DFT results

Calculations on Al3SiP2ON7 in Pm (temperature: 300, grain: 20) with DFT (r2SCAN) yield a κ_L,c(300 K) from DFT (r2SCAN) + phonon BTE of 45.36 W/(m K).

Calculations on layered LiCoO2 in R-3m (temperature: 300) with r²SCAN+U yield a lattice thermal conductivity along the most conductive direction at 300 K (BTE, r2SCAN+U) of 41.10 W/(m K), a κ_l,avg (300 K, isotopically pure, BTE, r²SCAN+U) of 30.64 W/(m K), a relative weight of four-phonon processes in the scattering of heat-conducting phonons at 300 K (r2SCAN+U Boltzmann transport) of 15.0 %, a MFP above which phonons contribute half of κ_L at 300 K from the Boltzmann transport equation with r²SCAN+U of 28.9 nm, a κ_L along a at 300 K (BTE, r2SCAN+U) of 41.10 W/(m K) and a lattice thermal conductivity along the b axis at 300 K (BTE, r2SCAN+U) of 41.10 W/(m K). Experiment gives it a thermal conductivity of 4 W/(m K) (polycrystal, 280 K, steady-state).

With DFT (r2SCAN), we obtain for MgSb₂O in Pmna a second-largest principal plasma energy ħω_p as a fraction of the largest of 0.58, a solar absorption efficiency of a flat surface of 27 %, a visible light transmittance of a film 10 nm thick of 10 %, a plasmonic quality factor −ε_1/ε_2 at 633 nm of 0.27, a reflectivity at 633 nm of 77 % and a polarised reflectance contrast ΔR at 633 nm of 8 points.

With r²SCAN+rVV10, we obtain for ordered Cs₀.₈₇₅Li₀.₁₂₅Pb in C2/c a density of 5.97 g/cm³, an energy above the convex hull of competing phases of 39 meV per atom and an atomisation energy per atom of 2.36 eV/atom.

Calculations on Ti₅B₄C₃ in Cmmm with DFT (r2SCAN) yield a r2SCAN plasma frequency of 3.33 eV, an electrical resistivity of a square nanowire 8 nm wide at 300 K (r2SCAN) of 30.6 μΩ-cm, a phonon contribution to the resistivity at 77 K (Ziman formula, r2SCAN meta-GGA) of 2.45 μΩ-cm, an electron transport lifetime τ_tr at 300 K (Drude model, r2SCAN) of 15.5 fs, a r2SCAN relative temperature coefficient of the electron-phonon resistivity, d(ln ρ)/dT, at 300 K of 0.465 % per K and a resistivity anisotropy ρ_max/ρ_min (r2SCAN) of 2.35.

With r²SCAN+D4, we obtain for ZrO₄Se in P2₁/m a mean atomic volume of 14.3 Å3/atom.

With r²SCAN+rVV10, for the best-conducting or the mean polarisation, we obtain for AlMgCuAgSe₄ in I4̄ (wavelength: 1064, thickness: 10) a lowest plasmon energy ħω_p (highest-conductivity or averaged polarization) of 1.40 eV.

Calculations on BiLaCa₃Te₃ in P4/mmm with DFT (r2SCAN) yield a density of 5.21 g/cm³, an energy above the convex hull of competing phases of 56 meV per atom and an atomisation energy per atom of 4.13 eV/atom.